Simulation summary

Experiment gives unstrained Co2Al5 (P63/mmc) a volume of 13.67 Å³/atom (diffraction). When Co2Al5 (C2/m) (+1.6% (100) biaxial strain) is calculated with DFT-LDA, the atomic volume is 13.4 A^3/atom. We ran r2SCAN meta-GGA on Sr2TiRuO6 (I4/m) and found that its density of states within about 0.2 eV of the Fermi energy is 0.593 states/eV per atom. When SnGe2SiO8 (Cmm2) is calculated with PET-MAD-S 1.6 (machine-learned potential), the polycrystalline shear modulus in the Voigt-Reuss-Hill approximation is 142.3 GPa and the Young's modulus (Voigt–Reuss–Hill average) is 357.2 GPa. We ran GFN1-xTB (tight binding) on GeSi3 (Pmm2) (at 2 GPa) and found that its computed E_gap is 0.21 eV. When zirconia (Pca2_1) (uniaxial ε_[001] = +1.6%, ε⊥ = 0) is calculated with DFT (PBE), the reciprocal of the direction-averaged inverse hole effective mass is 1.939 m_0, the strain-induced change in total energy is 3.009 meV per atom and the uniaxial stress σ (positive in tension) is 5.660 GPa. In experiments on Sb2S1.5Se1.5 (alloy, Pnma), the band gap is 1.33 eV (nanostructure, optical absorption). We ran HSE06 hybrid DFT on ordered Sb2S1.5Se1.5 (Pm) (under uniaxial strain of +0.5% in the [010] direction) and found that its computed minimum direct band gap is 1.524 eV. When Ga2Al2AsP3 (Fmm2) (-1% uniaxial strain along [010]) is calculated with PBE+D4, the atomic volume is 20.6 A^3/atom. We ran DFT (PBEsol) on clinoenstatite (magnesium metasilicate) (P2_1/c) (+0.8% (010) biaxial strain) and found that its strain-induced change in total energy is 0.963 meV per atom and its ⟨σ∥⟩ (tension positive) is 1.823 GPa. When ordered Si0.5Ge0.5 (P6_3/mmc) is calculated with DFT (PBE), the atomic volume is 18.4 A^3/atom. When AgO (P42/mmc) (+1.5% biaxial strain in the (001) plane, other dimensions held) is calculated with PET-OMat-S (machine-learned potential) (remark: without LO-TO splitting), the highest-frequency Γ mode without LO–TO splitting is 409 cm-1. When ZrTiO4 (P21/m) (at 9 GPa) is calculated with r2SCAN meta-GGA, the longest Ti–X distance (X = first-shell neighbor) is 2.017 Å and the volumetric strain is -9.685 %. As measured, unstrained MoBr3 (hexagonal, P63/mcm) has a density of 4.89 g/cm³ (298 K). When MoBr3 (P63/mcm) (-0.8% biaxial strain in the (10-10) plane) is calculated with PBE+D3(BJ), the c is 5.915 Å, the density is 5.040 g cm⁻³, the avg. NN distance rNN is 2.580 Å, the shortest Mo nearest-neighbour distance is 2.579 Å, the longest Mo–X distance (X = first-shell neighbor) is 2.581 Å and the strain perpendicular to the (10-10) plane is 0.390 %.